First-principles data

We ran r2SCAN on a (105)-oriented surface of Mg2HfTi2N5 (space group Immm) (slab: large) and found that its DFT-r2SCAN adsorption energy of atomic fluorine is -2.205 eV.
We ran a fit to the RPA's screening (on r2SCAN's bands) on Cs2MgBr4 (space group I4/mmm) and found that its range-separation parameter μ is 1.19 Å⁻¹.
We ran r2SCAN on a (211)-oriented surface of Al31Si (space group Pm-3m) and found that its surface energy is 1.04 J/m2.
We ran OFR2 on TiPdGe (space group Pnma) and found that its cell volume per atom is 15.2 Å3/atom. Measurements on TiPdGe (P-62m) find a volume of 15.52 Å³/atom (293 K, diffraction).
We ran r2SCAN on Eu2MnSi2O7 (space group P-421m) and found that its shear modulus G is 36 GPa and its tensile modulus is 95 GPa.
When Li2MgCdAs2 (space group P-4m2) is calculated with HSE06, the formation energy per atom is -0.71 eV per atom.
When BiInSe3 (space group P-3m1) (spin-unpolarized) is calculated with rev-vdW-DF2, the formation energy per atom is -0.43 eV per atom.
When Nd3CuSnSe7 (space group P63) is calculated with HSE06 (remark: 4f levels left out), the calculated Eg is 2.15 eV.